PaBeAl3C4 (#8) | r2SCAN | average volume per atom: 11.4 Å3/atom
LaHgSb (#63) | r2SCAN+D4 | average volume per atom: 31.1 Å3/atom
ZrV17B36 (#191) | r2SCAN | average volume per atom: 7.9 Å3/atom
Ga16Al15Ge2As31 (#160) | r2SCANh | average volume per atom: 22.7 Å3/atom
W2ReFeB3 (#63) | r2SCAN | average volume per atom: 10.2 Å3/atom
α-lithium aluminium oxide (#166) | PBEsol | average volume per atom: 8.0 Å3/atom; vs measured: LiAlO2 (P41212): volume = 10.52 Å³/atom (diffraction)
Li4Mg2Mn2Sc3AlO12 (#5) | r2SCAN+U | average volume per atom: 9.7 Å3/atom
TiHgGa2 (#123) | r2SCAN | average volume per atom: 16.9 Å3/atom
KAl7Si2F30 (#148) | r2SCAN | average volume per atom: 11.5 Å3/atom
CoNi2Ga4 (#139) | r2SCAN | average volume per atom: 13.2 Å3/atom
Ba3Cu2Sc2O5Te2 (#139) | HSE06 | average volume per atom: 18.6 Å3/atom
CsZn4Al5Te12 (#1) | r2SCAN+rVV10 | average volume per atom: 31.5 Å3/atom
BiAlCl4 (#146) | r2SCAN | average volume per atom: 39.9 Å3/atom
Ba2CaSi2O5Br4 (P4212) | r2SCAN | average volume per atom: 24.8 Å3/atom
Ti2NbB4 (#44) | r2SCAN | average volume per atom: 9.9 Å3/atom
ZnHf2N3 (#160) | r2SCAN | average volume per atom: 11.9 Å3/atom
datolite-type GdGeBO5 | r2SCAN | average volume per atom: 11.5 Å3/atom
HfTa2Co2CuInSn2 (P3m1) | r2SCAN | average volume per atom: 18.0 Å3/atom
YNb2Al4 (I4/mmm) | r2SCAN | average volume per atom: 18.5 Å3/atom
LiPb4GdTh6Cl36 (P1) | r2SCAN+rVV10 | average volume per atom: 30.4 Å3/atom
orthorhombic monostrontium ruthenate | PBEsol | average volume per atom: 11.8 Å3/atom; vs measured: volume = 12.08 Å³/atom (diffraction)
HfOSe (#198) | r2SCAN | average volume per atom: 16.3 Å3/atom
BiIr2O6 (#162) | r2SCAN | average volume per atom: 12.8 Å3/atom
KV6Si8O24 (#12) | r2SCAN | average volume per atom: 11.9 Å3/atom
TiSi6(BH4)4F24 (#146) | r2SCAN+rVV10 | average volume per atom: 12.8 Å3/atom
La11CuNb4O28 (#1) | r2SCAN | average volume per atom: 14.7 Å3/atom
RbZr5ON5 (#11) | r2SCAN | average volume per atom: 13.2 Å3/atom
V2Si3As (#129) | r2SCAN | average volume per atom: 13.2 Å3/atom
K3Ta8Te4Se6S6 (P-6m2) | r2SCAN | average volume per atom: 26.2 Å3/atom
La4ThO5Te3 (#129) | r2SCAN | average volume per atom: 22.4 Å3/atom
Na3PtO4 (#13) | r2SCAN | average volume per atom: 11.6 Å3/atom
K6FeW2O12 (#12) | r2SCAN+U | average volume per atom: 17.7 Å3/atom